DFT results

cadmium antimonide [Pbca] / r2SCAN+rVV10 / magnetic moment per atom: 0.00 μ_B/atom
strontium disulfide [I4/mcm] / r2SCAN, averaged at 300 K / average hole effective mass: 0.56 m0
Br5Ga3Po2 [P1] / perturbation theory for the dielectric response (r2SCAN) / high-frequency dielectric constant ε∞ used in the polaron model: 5.04
Ca2F2O [P-3m1] / DFT-r2SCAN / formation enthalpy: -3.77 eV atom⁻¹
AsRhTe [P2_13] / DFT-HSE06 / theoretical Eg: 1.03 eV
I2Sn3Te2 [R-3m] / DFT-r2SCAN / smallest direct gap of the r2SCAN band structure underlying the model: 0.79 eV
As2PbZn2 [P-3m1] / DFT-r2SCAN / formation enthalpy: -0.20 eV atom⁻¹
As2Ir2K [I4/mmm] / phonons alone in PBEsol, at 300 K / electron mean free path λ (300 K): 8.3 nm
ordered Ge0.75Si0.25 [I-42d] / DFT-r2SCAN / magnetic moment per atom: 0.00 μ_B/atom
NbMoTe [P4/nmm] / vdW-DF-cx / D_calc: 8.66 g/cc / DOS(EF): 0.52 per eV per atom
half-Heusler PtScSn / DFT-r2SCAN / mean atomic volume: 21.6 Å³/atom; vs measured: PtScSn (P-62c): volume = 19.13 Å³/atom (diffraction)
SbBO3 [R3c] / DFT-HSE06 / theoretical Eg: 4.66 eV